Computed values

| Crystal | Symmetry | Case | Functional | Remark | Result | measured |
|---|---|---|---|---|---|---|
| SnS2O8 | C2/m | - | DD-RSH-CAM | - | calculated band gap 7.45 eV | - |
| HgTe | P63/mmc | at 0.5 GPa | HSE06 | doubtful: it relaxed to a cell whose proportions differ from the given one's by over 8% | cell volume per atom 35.5 Å^3/atom | HgTe (F-43m) at ambient pressure: volume = 33.50 Å³/atom (diffraction) |
| CaLaAgSe3 | P21/m, monoclinic | - | WC | - | m_h* (harmonic average over directions) 0.873 mₑ | - |
| Pb2MgZnS4 | Pm, monoclinic | - | PET-MAD-S 1.6 (machine-learned potential) | - | E_f -0.93 eV per atom | - |